How well do first-principles methods describe C6H10CdCl4N2 (P21/c)?

Volume
- calculated, r²SCAN+rVV10: 12.02 Å³/atom
- measured: 12.26 Å³/atom (296 K, diffraction)